Calculated properties

- BaSiF6 (barium fluorosilicate) (#225): optB88-vdW atomic volume 20 A^3/atom [expt.: BaSiF6 (R-3m): volume 13.08 Å³/atom (diffraction)]
- cinnabar (mercuric sulfide), +3% biaxial strain in the (0001) plane: r²SCAN+D3(BJ) atomic volume 25 A^3/atom [expt.: unstrained HgS (P3221): volume 23.55 Å³/atom (diffraction)]
- NiAs-type IrSn, at 1.5 GPa: r²SCAN atomic volume 19 A^3/atom [expt.: IrSn (P63/mmc) at ambient pressure: volume 19.05 Å³/atom (diffraction)]
- TiNi2Pb (#225): r²SCAN atomic volume 15 A^3/atom
- LaIr2In2 (#139): r²SCAN atomic volume 22 A^3/atom
- NaPN2 (Fd-3m): r²SCAN atomic volume 12 A^3/atom [expt.: NaPN2 (I-42d): volume 10.78 Å³/atom (diffraction)]
- Rb2V2BrCl5 (#38): MACE-MPA-0 (machine-learned potential) (remark: not the ground state) atomic volume 28 A^3/atom
- LuInN2 (#141): PET-OMAD-S+D3(BJ) (machine-learned potential) atomic volume 12 A^3/atom
- LiAgF2 (#166): BEEF-vdW atomic volume 13 A^3/atom
- Ta2WSi6 (#21): WC atomic volume 14 A^3/atom
- HfSnO4 (#65), at 2.5 GPa: HSE06 atomic volume 12 A^3/atom
- CuSnF6 (#2), -3% uniaxial strain along [010]: HSE06 atomic volume 14 A^3/atom [expt.: unstrained CuSnF6 (P-1): volume 13.44 Å³/atom (diffraction)]
- YPt3P (P4mm), -3% biaxial strain in the (001) plane: PBEsol atomic volume 16 A^3/atom
- ZnCd3Te4 (#38): SOGGA11 atomic volume 38 A^3/atom
- GdCo2IrPt2 (#74): MACE-MPA-0 (machine-learned potential) atomic volume 17 A^3/atom
- TaNbW2C2 (#6): r²SCAN atomic volume 13 A^3/atom